| Compound | Symmetry | System | Method | Remark | Net moment [μB per atom] | experiment |
|---|---|---|---|---|---|---|
| orthorhombic Co5 Zr1 | No. 65 | - | DFT-r2SCAN | - | 1.2 | - |
| R-phase BiFeO3 | - | [0001]–[11-20] shear strain: +5.4% | r2SCAN+rVV10 | - | 0.0 | BiFeO3 (perovskite): saturation moment per atom = 0.01 μB (in a saturating field, 5 K, weak ferromagnetism of canted antiferromagnet, epitaxial film, SQUID magnetometry) |
| CoRu2Cu | P4/mmm | - | DFT-PBEsol | doubtful | 0.2 | - |
| Ta5VCoSb | Pmm2 | - | DFT-PBEsol | - | 0.2 | - |
| HgMnSSe | Cm | - | DFT-HSE06 | - | 1.2 | - |
| hexagonal B2 Co3 Sm1 | No. 191 | - | DFT-PBEsol | - | 0.8 | saturation moment per atom = 0.03 μB (powder, 4.2 K, magnetization in fields to 5 T) |
| trigonal Hf1 S8 Sn2 V1 | No. 156 | - | HSE12 | - | 0.1 | - |
| monoclinic H2 O3 V1 | No. 15 | collinear AFM, moments changing sign from one (001) plane to the next | DFT (LDA) | - | 0.0 | - |
| tetragonal Co2 Ga3 Mn1 | No. 123 | 8 GPa | DFT-PBEsol | - | 0.4 | - |
| tetragonal Co1 Mn4 Ta5 | No. 123 | 16 GPa | WC | - | 0.1 | - |
| Mg2LaSmCu4 | P-6m2 | +1% uniaxial strain along [0001] | DFT-HSE06 | - | 0.8 | - |
| monoclinic Co7 Fe2 Pt3 | No. 8 | - | DFT-PBEsol | - | 1.5 | - |
| trigonal Co1 Cu1 Fe3 Pd1 | No. 156 | - | DFT-HSE06 | - | 1.8 | - |
| tetragonal Ge2 Np1 Pt2 | No. 139 | - | DFT-r2SCAN | not the ground state; doubtful: it relaxed to a cell whose proportions differ from the given one's by over 8% | 0.8 | - |
| CrCd3 | Pm-3m | - | WC | not the ground state | 1.0 | - |
| tetragonal Hf1 Hg3 Mn2 | No. 123 | - | HSE03 | - | 0.0 | - |
| tetragonal Co1 In1 Sc2 | No. 123 | - | DFT (LDA) | doubtful | 0.0 | - |
| rhombohedral Cr1 N5 Zr4 | No. 166 | +3.6% strain applied along the [0001] axis | WC | - | 0.2 | - |
| hexagonal Co3 Cu2 In3 | No. 189 | - | optPBE-vdW | - | 0.4 | - |
| tetragonal Mn2 Ni3 Pt2 V3 | No. 123 | - | DFT-PBEsol | doubtful: a reported test of magnetic order or of stability may not show what is said of it | 0.7 | - |
| rhombohedral Ba3 Ni1 O4 | No. 167 | under biaxial strain of +1% in the (0001) plane | DFT-r2SCAN | - | 0.2 | - |
| monoclinic Ag1 Co1 | No. 11 | - | HISS | doubtful: it relaxed to a cell whose proportions differ from the given one's by over 8% | 1.0 | - |
| orthorhombic Cu2 Hf1 Mn1 S4 | No. 42 | - | DFT-r2SCAN | - | 0.0 | - |
| tetragonal Li2 Mo1 Na1 O4 | No. 121 | keeping the NaLi2CrO4 lattice | r2SCAN+rVV10 | - | 0.1 | - |
| monoclinic Co3 Fe2 Ga1 | No. 12 | - | DFT-HSE06 | - | 1.9 | - |
| rhombohedral Co1 Fe3 Si4 | No. 146 | - | DFT-r2SCAN | - | 0.4 | - |
| rhombohedral Mn6 S1 Te5 | No. 146 | - | r2SCAN+rVV10 | - | 0.0 | - |
| V2SSe3 | Pmn21 | - | DFT-r2SCAN | - | 0.4 | - |
| La2NiZrO6 | R-3 | - | DFT-r2SCAN | not the ground state | 0.2 | - |
| tetragonal La1 Ni2 O4 | No. 88 | - | DFT-HSE06 | - | 0.1 | - |
| trigonal Mn3 Pb3 Se5 Te1 | No. 156 | - | DFT-HSE06 | - | 1.2 | - |
| tetragonal Co2 Ge2 U1 | No. 139 | under biaxial strain of +0.8% in the (001) plane | PBEsol+SOC | doubtful: the cells may be in different spin or electronic states, so their differences needn't come from the stated change | 0.2 | - |